{"formula": "Sr2LaAlO5", "sg": "P21/c", "xc": "PBEsol ΔSCF, scaled to measurement", "estimated energy of the first Ce³⁺ 4f–5d absorption band [eV]": 2.92}
{"formula": "Mg₄₅Cd₃N₃₂", "sg": "R3", "xc": "r2SCAN meta-GGA", "largest principal effective mass of holes [m0]": 12.21, "splitting between the top two valence bands at the VBM [eV]": 0.10, "minimum energy spacing between the highest and second-highest valence bands near the band edge [eV]": 0.00, "splitting between the spin-up and spin-down valence band maxima [eV]": 0.00}
{"formula": "NaReN2", "sg": "P63/mmc", "xc": "r2SCAN meta-GGA", "formation enthalpy [eV/atom]": -0.50}
{"formula": "Bi2Ti2O7", "sg": "P212121", "xc": "r2SCAN meta-GGA", "magnetic moment per atom [Bohr magnetons per atom]": 0.00}
{"formula": "MgTa2B6", "sg": "P6/mmm", "xc": "r2SCAN meta-GGA", "volume per atom [A^3/atom]": 9.3}
{"formula": "Ti₃AlSnB₃", "sg": "P-6m2", "xc": "r2SCAN meta-GGA", "volume per atom [A^3/atom]": 13.1}
{"formula": "Sr₂Nb₃Ru₈Sn₅", "sg": "I4/mmm", "xc": "r2SCAN+rVV10", "formation enthalpy [eV/atom]": -0.42}
{"formula": "GaGe₂Bi", "sg": "I-42d", "xc": "r2SCAN+rVV10", "mass per unit volume [g/cm3]": 6.49, "formation energy ΔEcp relative to the most competing phases [meV/atom]": 108, "energy of cohesion [eV/atom]": 3.32, "total density of states (TDOS) at EF [per eV per atom]": 0.07}
{"formula": "K2La3Ge3", "sg": "P63/mcm", "xc": "r2SCAN+rVV10", "magnetic moment per atom [Bohr magnetons per atom]": 0.00}
{"formula": "TlSbO₂", "sg": "C2/c", "xc": "derived from HSE06, and from the study of doping limits (r2SCAN+rVV10, against HSE06's band edges)", "energy difference between the n-type and p-type doping limits [eV]": 1.38}
{"formula": "NaCaSbO₄", "sg": "P4₁22", "xc": "r2SCAN meta-GGA", "mass per unit volume [g/cm3]": 4.11, "formation energy ΔEcp relative to the most competing phases [meV/atom]": 32, "energy of cohesion [eV/atom]": 4.66}
{"formula": "AgZn₂InTe₄ (110)", "sg": "I-42m", "xc": "r2SCAN+rVV10", "surface energy [J/m2]": 0.41}
{"formula": "TiVB₂C", "sg": "R-3m", "xc": "DFT-LDA", "magnetic moment per atom [Bohr magnetons per atom]": 0.00}
{"formula": "YZr₁₅O₁₂N₁₃", "sg": "R3", "xc": "r2SCAN meta-GGA", "compression modulus [GPa]": 198}
{"formula": "Rh₃SbTe₂ (131)", "sg": "Cmcm", "xc": "r2SCAN+rVV10", "surface energy [J/m2]": 0.87}
{"formula": "spinel Na₂MoO₄", "xc": "HSE06 hybrid DFT", "theoretical band-gap energy [eV]": 5.98, "measured": "optical gap 4.57 eV (absorption edge from [F(R)hv]^2 plot, UV-Vis diffuse reflectance)"}
{"formula": "CsTa₃SnSb₄", "sg": "P6/mmm", "xc": "r2SCAN+rVV10", "magnetic moment per atom [Bohr magnetons per atom]": 0.00}
{"formula": "K₂S₂", "sg": "Cmce", "xc": "HSE06 hybrid DFT", "theoretical band-gap energy [eV]": 3.15}
{"formula": "RbFeSe₂ (010)", "sg": "C2/c", "case": "slab: large", "xc": "the study of adsorption in HSE06+D4 (starting from r2SCAN+rVV10's structures)", "ΔE_ads of H (HSE06-D4) [eV]": 0.32}
{"formula": "X2-Sc₂SiO₅", "xc": "HSE06 hybrid DFT", "theoretical band-gap energy [eV]": 6.43}
{"formula": "Rb₃Bi₂V₃O₁₂", "sg": "C2/c", "xc": "r2SCAN meta-GGA", "volume per atom [A^3/atom]": 16.6}
{"formula": "NaCaTa₂N₄ (01-15)", "sg": "R-3m", "xc": "DFT (PBEsol)", "surface energy [J/m2]": 1.19}
{"formula": "VO(OH)", "sg": "I4/m", "xc": "r2SCAN meta-GGA", "magnetic moment per atom [Bohr magnetons per atom]": 0.50}
{"formula": "ThSi2-type YSi₂", "sg": "I4₁/amd", "xc": "r2SCAN, harmonic", "lowest zone-center optical phonon frequency from r2SCAN (imaginary modes shown as negative) [cm-1]": 112, "r2SCAN frequency of the highest-lying Γ phonon before the LO-TO correction [cm-1]": 427, "lowest cell-doubling phonon frequency (r2SCAN, negative if imaginary) [cm-1]": 49, "frequency of the leading phonon instability in r²SCAN (negative, 0 if no mode is unstable) [cm-1]": 0, "max. phonon freq. (r2SCAN) [cm-1]": 427, "r²SCAN mean phonon frequency [cm-1]": 214}